r2SCAN run on PbGe2SiO8 (space group P3m1) (remark: doubtful: it includes the strain energy of another functional's geometry) finished: ΔE_f = -1.60 eV/atom
r2SCAN run on zirconium ruthenium nitride (ZrRuN2) (space group P-3m1) finished: ΔE_f = -0.52 eV/atom
LDA run on cubic LAO (space group Pm-3m), under 9 GPa finished: cell length a = 3.698 Å, mass density = 7.021 g cm⁻³, average nearest-neighbor distance = 2.002 Å, shortest La–neighbor distance in the first coordination shell = 2.615 Å, longest La bond length in the first coordination shell = 2.615 Å, change in cell volume = -3.646 % [lab value: LaAlO3 (E2_1 (perovskite type), Pm-3m) at ambient pressure: a = 3.79 Å; LaAlO3 (perovskite, R-3c) at ambient pressure: density 6.532 g/cm³ (from unit-cell volume)]
PBEsol run on TaC (tantalum monocarbide) (space group P63/mmc) finished: mass density = 12.43 g cm⁻³, average nearest-neighbor distance = 2.126 Å, cell length a = 3.682 Å, c lattice constant = 4.392 Å, Ta-site bond length averaged over the 4 nearest neighbours = 2.143 Å [lab value: TaC (cubic, Fm-3m): density 14.5 g/cm³ (293 K)]
PBEsol run on gallium aluminum phosphide (GaAl6P7) (space group R3m) finished: cell length a = 3.866 Å, c lattice constant = 66.26 Å, mass density = 2.605 g cm⁻³, average nearest-neighbor distance = 2.366 Å, shortest P–neighbor distance in the first coordination shell = 2.360 Å, longest P bond length in the first coordination shell = 2.370 Å
PBE+D3(BJ) run on Sn5S3Se7 (space group Cm), [010], [100] shear strain component = +6.75% finished: average nearest-neighbor distance = 2.644 Å, shortest Se–neighbor distance in the first coordination shell = 2.680 Å, longest Se bond length in the first coordination shell = 2.768 Å
PBE run on δ-MoN (space group P63mc), -1% biaxial strain in the (0001) plane finished: atomic volume = 10.0 A^3/atom [lab value: unstrained MoN (P63mc): volume 10.01 Å³/atom (diffraction)]
PBE run on ZnGePAs (space group R3m), biaxially strained by -1% in the (0001) plane finished: atomic volume = 21.9 A^3/atom
GW (G₀W₀@PBEsol) run on copper indium gallium oxide (Cu2InGaO4) (space group P2/m) finished: calculated band gap = 1.68 eV
vdW-DF-C09 run on lithium silver chloride (Li5AgCl6) (space group C2/m) finished: direction-averaged hole mass m_h (harmonic mean) = 1.711 m_0
SevenNet-l3i5 (machine-learned potential) run on niobium selenide (Nb2Se5) (space group I4/mmm) finished: atomic volume = 42.6 A^3/atom
PBE run on Ru3Rh (space group Pm-3m), +2% biaxial strain in the (110) plane finished: wavenumber of the lowest-lying optical phonon at the Brillouin zone centre (negative if imaginary) = 67.55 1/cm
PBE run on calcium copper vanadium oxide (CaCuV4O12) (space group P-1), biaxially strained by +0.75% in the (001) plane (remark: doubtful) finished: direction-averaged hole mass m_h (harmonic mean) = 3.863 m_0
PET-MAD-S 1.6 (machine-learned potential) run on Sn4S5Se3 (space group Cm) finished: K_0 = 44 GPa
MS2 run on PbTiO2S (space group P4/mmm) finished: direction-averaged hole mass m_h (harmonic mean) = 0.138 m_0
PBE+D3(BJ) run on 4H-SnSe2 (space group P63mc), -4.5% biaxial strain in the (0001) plane finished: atomic volume = 24.2 A^3/atom [lab value: unstrained SnSe2 (P-3m1): volume 25.64 Å³/atom (diffraction)]
SevenNet-l3i5 (machine-learned potential) run on indium gallium arsenide (InGa4As5) (space group I-4m2), biaxially strained by -1% in the (110) plane finished: atomic volume = 24.7 A^3/atom
HSE06 run on barium lead zirconium oxide (BaPbZr2O6) (space group Pmm2), -3.6% strain applied along the [100] axis finished: calculated direct gap E_g,dir = 4.995 eV
LDA run on HgZnSe2 (space group P3m1) (remark: without LO-TO splitting) finished: maximum zone-center phonon frequency (no LO-TO splitting) = 216 1/cm
PET-MAD-S 1.6 (machine-learned potential) run on MgSiPAs (space group R3m), biaxially strained by +3% in the (0001) plane finished: atomic volume = 23.6 A^3/atom
PBEsol run on AgCu4In intermetallic (space group P-6m2) finished: atomic volume = 14.1 A^3/atom
PBEsol run on zinc-blende gallium antimonide (space group F-43m) finished: cell length a = 6.112 Å, mass density = 5.571 g cm⁻³, average nearest-neighbor distance = 2.646 Å [lab value: a = 6.094 Å (cubic, 298 K), density 5.61 g/cm³ (300 K)]
PBEsol run on LaSO (space group Cmce), -0.75% strain applied along the [100] axis finished: cell length a = 13.06 Å, b-axis lattice constant = 5.881 Å, c lattice constant = 5.876 Å, mass density = 5.503 g cm⁻³, average nearest-neighbor distance = 2.281 Å, shortest La–neighbor distance in the first coordination shell = 2.367 Å [lab value: LaSO (Cmce): a = 13.215, b = 5.943, c = 5.938 Å (diffraction, on the paper's own axes)]
r2SCAN run on Ga4Al2PAs5 (space group Cm), +3% (100) biaxial strain, out-of-plane dimension fixed finished: calculated band gap = 0.97 eV